DFT results

compound, space group, system, method, remark, result, observed
AgPd2Hg, Fm-3m, -, DFT (LDA), -, theoretical bandgap 0.0 eV, -
C38H52N2S2, P-1, -, vdW-DF-cx, doubtful: it includes the strain energy of another functional's geometry, ΔH_f 0.0 eV per atom, -
Ga3PtLa, I4mm, -, PET-OMat-S (machine-learned potential), -, Hill-averaged shear modulus G_H 32.38 GPa; Young's modulus (Voigt–Reuss–Hill average) 86.18 GPa; second-order elastic constant C11 122.5 GPa; second-order elastic constant C12 51.32 GPa; second-order elastic constant C13 73.22 GPa; second-order elastic constant C33 127.7 GPa, -
Y3Pd2Ga7, R-3m, on the lattice of Y3Pd2Al7, DFT-PBEsol, -, theoretical bandgap 0.0 eV, -
Zn8S5Se2Te, P3m1, "biaxial ε_∥ = +0.75%, (0001) plane", DFT-PBEsol, -, theoretical bandgap 0.2 eV, -
Ga4NP2As, P3m1, P3m1 order with 40% unlike pairs, DFT (r2SCAN), -, total energy minus that of the P3m1 configuration in which 20% of pairs are unlike -1.367 meV atom⁻¹, -
Sn3Mg4, Immm, P = 1.5 GPa, DFT-PBEsol, -, theoretical bandgap 0.0 eV, -
Ni3P2, P-4m2, +1% axial strain in the [100] direction, DFT (r2SCAN), -, V/N 12 Å3/atom, -
CuNi6Rh, P4/mmm, -, PET-OMat-S (machine-learned potential), -, compression modulus 194 GPa, -
B19 WIr, Pmma, "+2.4% uniaxial strain along [001], other dimensions held", r2SCAN+D3(BJ), -, theoretical bandgap 0.0 eV, -
IrTa2O6, P-3m1, -, DFT-PBEsol, -, V/N 10 Å3/atom, -
PbMg2Se2Te, Immm, +2.25% uniaxial strain along [001], MACE-MPA-0 (machine-learned potential), -, strain energy 2.754 meV atom⁻¹; applied uniaxial stress (σ > 0 for tension) 1.487 GPa, -
fcc Pt, -, -, GFN1-xTB (tight binding), -, V/N 17 Å3/atom, volume 15.08 Å³/atom (diffraction)
Pb7S3Se3Te, R3m, +2% biaxial strain in the (0001) plane, SevenNet-0 (machine-learned potential), -, strain energy 3.740 meV atom⁻¹; average in-plane stress (σ_xx + σ_yy)/2 (tensile > 0) 0.997 GPa, -
Pt8Co3, C2/m, -, DFT-PBEsol, -, theoretical bandgap 0.0 eV, -
ordered NbW0.2Mo0.8, P4/mmm, -, PET-OMat-S (machine-learned potential), -, compression modulus 215 GPa, -
CoCa8, Fm-3m, -, HISS, -, compression modulus 18 GPa, -
Sn3Cd5, P4/mmm, -, DFT-PBEsol, -, mean density of states in a window of roughly ±0.2 eV centred on E_F 0.401 states/eV per atom, -
SrB2O4, Cccm, using the CaB2O4 cell parameters, DFT-PBEsol, -, theoretical bandgap 5.8 eV, -
Zn4HgS3Se2, Imm2, "biaxial ε_∥ = +1.2%, (100) plane", hybrid DFT (HSE06), -, maximum first-shell bond length around zinc 2.474 Å; lattice strain Δd/d_0 of the (100) planes -0.888 %, -
Sn2Co4CuMn, P4/mmm, "biaxial ε_∥ = -0.75%, (001) plane", DFT (LDA), -, net magnetization 0.6 μ_B/atom, -
C18H10Cl2P2O4, P21/c, -, r2SCAN+D3(BJ), -, mean density of states in a window of roughly ±0.4 eV centred on E_F 0.073 states/eV per atom, -
beta-MnO2, P42/mnm, -, hybrid DFT (HSE06), -, theoretical bandgap 1.8 eV, band gap 0.26 eV (powder)
Ru4TiGe3, I4/mmm, -, PET-OMat-S (machine-learned potential), -, lowest ω_opt(Γ) (< 0 if imaginary) 103.2 cm-1, -